Q: What does DFT (PBEsol) give for Co<sub>3</sub>Ag<sub>3</sub>Sn<sub>2</sub> in R-3m?
A: The mass density is 9.996 g/cc, the mean nearest-neighbour (NN) spacing is 2.584 Å, the unit-cell parameter a is 4.351 Å, the lattice constant c is 22.43 Å and the ⟨d⟩ from the Ag site to its 14 NNs is 2.966 Å.

Task: estimate the DFT (PBEsol) result for Mg<sub>3</sub>Zn<sub>3</sub>SSe<sub>5</sub> in P3m1.
Answer: mass density 4.073 g/cc, mean nearest-neighbour (NN) spacing 2.458 Å, unit-cell parameter a 4.042 Å, lattice constant c 20.05 Å and ⟨d⟩ from the Mg site to its 4 NNs 2.534 Å

Q: What does DFT (LDA) give for Al<sub>4</sub>C<sub>2</sub>Sn in R3m?
A: The mass density is 3.958 g/cc, the mean nearest-neighbour (NN) spacing is 2.133 Å, the unit-cell parameter a is 3.224 Å, the lattice constant c is 35.05 Å and the ⟨d⟩ from the Sn site to its 4 NNs is 3.099 Å.

Task: estimate the rev-vdW-DF2 result for B<sub>2</sub>NAs in P-6m2.
Answer: mass density 3.428 g/cc, mean nearest-neighbour (NN) spacing 1.764 Å, unit-cell parameter a 3.055 Å, lattice constant c 6.627 Å and ⟨d⟩ from the As site to its 3 NNs 1.764 Å

Q: What does DFT (PBE) give for InBAl2N4 in Pmm2?
A: The mass density is 4.481 g/cc, the mean nearest-neighbour (NN) spacing is 1.770 Å, the unit-cell parameter a is 3.266 Å, the unit-cell parameter b is 4.690 Å, the lattice constant c is 5.701 Å and the ⟨d⟩ from the B site to its 3 NNs is 1.772 Å.

Task: estimate the DFT (PBEsol) result for TaMo<sub>3</sub> in P2/m.
Answer: mass density 12.28 g/cc, mean nearest-neighbour (NN) spacing 2.726 Å, unit-cell parameter a 2.761 Å, unit-cell parameter b 4.455 Å, lattice constant c 5.235 Å and conventional unit cell angle β 100.2 deg

In experiments on ZrTe (P-6m2), a = 3.76, c = 3.86 Å (diffraction).
Task: estimate the DFT (PBEsol) result for WC-type ZrTe.
Answer: mass density 7.842 g/cc, mean nearest-neighbour (NN) spacing 2.887 Å, unit-cell parameter a 3.730 Å, lattice constant c 3.845 Å and shortest interatomic distance involving Zr 2.887 Å

Task: estimate the DFT (PBE) result for Be3CdO4 in Amm2.
Answer: mass density 4.343 g/cc, mean nearest-neighbour (NN) spacing 1.675 Å, unit-cell parameter a 2.823 Å, unit-cell parameter b 7.016 Å, lattice constant c 7.854 Å and ⟨d⟩ from the Cd site to its 4 NNs 2.137 Å

Q: What does rev-vdW-DF2 give for GeSn3S3Se5 in P3m1?
A: The mass density is 5.269 g/cc, the mean nearest-neighbour (NN) spacing is 2.644 Å, the unit-cell parameter a is 3.742 Å, the lattice constant c is 23.90 Å and the ⟨d⟩ from the Ge site to its 6 NNs is 2.578 Å.

Q: What does DFT (PBEsol) give for Na3F2Cl in C2/m?
A: The mass density is 2.519 g/cc, the mean nearest-neighbour (NN) spacing is 2.375 Å, the unit-cell parameter a is 6.165 Å, the unit-cell parameter b is 10.68 Å, the lattice constant c is 6.053 Å and the conventional unit cell angle β is 109.5 deg.

Q: What does PBE+D3(BJ) give for In<sub>8</sub>Te<sub>3</sub>Se<sub>3</sub>S<sub>2</sub> in Pm?
A: The mass density is 5.394 g/cc, the mean nearest-neighbour (NN) spacing is 2.657 Å, the unit-cell parameter a is 7.073 Å, the unit-cell parameter b is 4.112 Å, the lattice constant c is 16.97 Å and the conventional unit cell angle β is 91.65 deg.

Task: estimate the DFT (PBE) result for Co3NiSi8 in Pm-3m (+0.8% uniaxial strain along [001]).
Answer: mass density 4.894 g/cc, mean nearest-neighbour (NN) spacing 2.327 Å, shortest Co–neighbor distance in the first coordination shell 2.325 Å, longest Co–neighbour distance in the first coordination sphere 2.326 Å and strain averaged over the two transverse directions -0.326 %

Q: What does DFT (r2SCAN) give for Ti2NbMoC4 in P2/m?
A: The mass density is 6.601 g/cc, the mean nearest-neighbour (NN) spacing is 2.177 Å, the unit-cell parameter a is 5.348 Å, the unit-cell parameter b is 3.086 Å, the lattice constant c is 5.376 Å and the conventional unit cell angle β is 109.4 deg.

As measured, unstrained Ge3N4 (rhombohedral, R-3) has a density of 5.25 g/cm³ (pycnometry).
Task: estimate the DFT (PBE) result for Ge<sub>3</sub>N<sub>4</sub> in I-43d (under biaxial strain of -2.25% in the (110) plane).
Answer: mass density 5.791 g/cc, mean nearest-neighbour (NN) spacing 1.842 Å, shortest Ge–neighbor distance in the first coordination shell 1.840 Å, longest Ge–neighbour distance in the first coordination sphere 1.860 Å and out-of-plane strain ε<sub>⊥</sub> for the (110) orientation 1.246 %

Q: What does DFT (PBE) give for K2NiF4-type La<sub>2</sub>CoO<sub>4</sub> (magnetic moments reversed on every other (110) plane)?
A: The mass density is 7.127 g/cc and the mean nearest-neighbour (NN) spacing is 2.151 Å.

Task: estimate the DFT (r2SCAN) result for Ag<sub>2</sub>ZnHgAs<sub>2</sub>S<sub>6</sub> in P1.
Answer: mass density 5.208 g/cc, mean nearest-neighbour (NN) spacing 2.338 Å, unit-cell parameter a 6.491 Å, unit-cell parameter b 6.508 Å, lattice constant c 7.753 Å and ⟨d⟩ from the Zn site to its 4 NNs 2.376 Å

Task: estimate the DFT (PBE) result for VNb2CN2 in Immm (remark: doubtful).
Answer: mass density 7.405 g/cc, mean nearest-neighbour (NN) spacing 2.145 Å, unit-cell parameter a 3.079 Å, unit-cell parameter b 4.307 Å, lattice constant c 9.361 Å and ⟨d⟩ from the V site to its 6 NNs 2.162 Å

Task: estimate the rev-vdW-DF2 result for Sn<sub>2</sub>BiTaO<sub>6</sub> in Pmm2.
Answer: mass density 7.248 g/cc, mean nearest-neighbour (NN) spacing 2.071 Å, unit-cell parameter a 3.887 Å, unit-cell parameter b 7.977 Å, lattice constant c 5.344 Å and ⟨d⟩ from the Sn site to its 6 NNs 2.549 Å

Q: What does DFT (PBEsol) give for Sc2InGaN4 in P2/m?
A: The mass density is 6.178 g/cc, the mean nearest-neighbour (NN) spacing is 2.209 Å, the unit-cell parameter a is 5.373 Å, the unit-cell parameter b is 3.187 Å, the lattice constant c is 5.514 Å and the conventional unit cell angle β is 109.8 deg.

As measured, MgS (Fm-3m) has a density of 2.66 g/cm³ (calculated from X-ray cell).
Task: estimate the DFT (r2SCAN) result for wurtzite MgS.
Answer: mass density 2.073 g/cc, mean nearest-neighbour (NN) spacing 2.446 Å, unit-cell parameter a 4.022 Å, lattice constant c 6.446 Å and ⟨d⟩ from the Mg site to its 4 NNs 2.448 Å

Task: estimate the DFT (PBE) result for Gd3AlB in Pm-3m.
Answer: mass density 6.592 g/cc, mean nearest-neighbour (NN) spacing 2.731 Å, unit-cell parameter a 5.044 Å and ⟨d⟩ from the B site to its 6 NNs 2.522 Å

Q: What does PBE+D3(BJ) give for WSTe in P-6m2?
A: The mass density is 9.258 g/cc, the mean nearest-neighbour (NN) spacing is 2.572 Å, the unit-cell parameter a is 3.312 Å, the lattice constant c is 12.97 Å and the ⟨d⟩ from the W site to its 6 NNs is 2.572 Å.

Q: What does DFT (PBE) give for TaGeSi in I4mm?
A: The mass density is 9.992 g/cc, the mean nearest-neighbour (NN) spacing is 2.733 Å, the unit-cell parameter a is 3.343 Å, the lattice constant c is 8.378 Å and the ⟨d⟩ from the Ta site to its 10 NNs is 2.753 Å.

Task: estimate the DFT (PBEsol) result for PtNiSi<sub>2</sub> in P4mm.
Answer: mass density 9.953 g/cc, mean nearest-neighbour (NN) spacing 2.350 Å, unit-cell parameter a 3.266 Å, lattice constant c 4.847 Å and ⟨d⟩ from the Pt site to its 10 NNs 2.608 Å